DFT results

## Mn2Ge [P63/mmc]
MS1 results
net moment: 2.03 μB per atom

## cubic perovskite SrFeO3 [Pm-3m]
r2SCAN+rVV10 results
net moment: 0.78 μB per atom
measured: saturation moment per atom 0.7 μB (in a saturating field, 4 K, pulsed-field magnetization along [111])

## monoclinic ordered MnS0.75Se0.25 [Cm]
TASK results
remark: not the ground state
net moment: 2.50 μB per atom

## monoclinic RbVI6 [C2/m]
TM results
net moment: 0.09 μB per atom

## Heusler Co2MnSb [Fm-3m], at 6 GPa
r²SCAN results
net moment: 1.50 μB per atom

## FeGa2Se4 [P-42m]
HSE results
remark: not the ground state
net moment: 0.57 μB per atom

## BaSr2NiO4 [C2/c]
SOGGA results
net moment: 0.25 μB per atom

## cubic FeVF6 [Fm-3m], on the lattice of FeNbF6
LDA results
remark: doubtful: the cells may be in different spin or electronic states, so their differences needn't come from the stated change
net moment: 0.75 μB per atom

## cubic double perovskite Sr2MnWO6
PBEsol+U results
net moment: 0.50 μB per atom

## tetragonal ScCu2O4 [I41/a]
GGA-PBEsol results
net moment: 0.12 μB per atom

## D019 MoCo3 [P63/mmc]
vdW-DF-C09 results
net moment: 0.10 μB per atom

## trigonal VSnS2Se2 [P-3m1], +2% biaxial strain in the (0001) plane
HSE06+D3(BJ) results
net moment: 0.17 μB per atom